Computed values

HSE06 gives kyawthuite (bismuth antimonate) a calculated electronic band gap of 4.3 eV. r2SCAN gives Pd6InPo2 (space group P4mm) a calculated electronic band gap of 0.0 eV. HSE06 predicts that cubic Ba2BiAlO6 (space group Fm-3m) has a calculated electronic band gap of 1.2 eV. HSE06 predicts that CsY2CuS4 (space group Cmcm) has a calculated electronic band gap of 2.0 eV. r2SCAN predicts that tetragonal Pd8In2Po (space group P4/mmm) has a calculated electronic band gap of 0.0 eV. r2SCAN gives Zr4Al3Ge (space group Pmm2) a calculated electronic band gap of 0.0 eV. r2SCAN+rVV10 gives SrCrO4 (space group P21/m) (no spin) a calculated electronic band gap of 2.8 eV. Experiment gives SrCrO4 (P21/c) a band gap of 2.44 eV (powder, UV-visible diffuse reflectance). HSE06 gives rhombohedral YGaSe2 (space group R-3m) a calculated electronic band gap of 0.9 eV. r2SCAN predicts that Rb2Cu7Te2S4 (space group Cmm2) has a calculated electronic band gap of 0.0 eV. r2SCAN+rVV10 predicts that rhombohedral CaSeO3 (calcium selenite) (space group R-3) has a calculated electronic band gap of 4.4 eV. DD-r2SCANH with spin-orbit coupling predicts that TlMgCl3 (space group Pnma) has a calculated electronic band gap of 6.2 eV. HSE06 predicts that monoclinic PbThF6 (space group P21/m) has a calculated electronic band gap of 6.8 eV.